LaAu2Al5 (space group Immm) by r2SCAN meta-GGA → average volume per atom 19 Å³/atom
Co3Ni12Ir (space group P4/mmm) by r2SCAN meta-GGA → average volume per atom 11 Å³/atom
Cs6Au2I3Cl (space group C2/m) by r2SCAN+rVV10 → average volume per atom 50 Å³/atom
La2CoZnIn (space group P4/mmm) by r2SCAN meta-GGA → average volume per atom 26 Å³/atom
Nb3BAs (space group Cmcm) by r2SCAN meta-GGA → average volume per atom 15 Å³/atom
YCr2Mn10 (space group Cmcm) by r2SCAN meta-GGA → average volume per atom 16 Å³/atom
Li3Ni2CoO6 (space group C2/m) by r2SCAN+U → average volume per atom 8 Å³/atom
TlBa2Cu2CmO7 (space group Pmm2) by r2SCAN+U → average volume per atom 15 Å³/atom
Cs3InGa8 (space group I-4m2) by r2SCAN meta-GGA → average volume per atom 27 Å³/atom
K3Pu(BO3)2 (space group C2/m) by r2SCAN+U → average volume per atom 15 Å³/atom
C22H36N4O12 (space group P-1) by r2SCAN+rVV10 → average volume per atom 8 Å³/atom
Hg5O4Br2 (space group Ibam) by r2SCAN meta-GGA → average volume per atom 20 Å³/atom; vs measured: volume 19.32 Å³/atom (diffraction)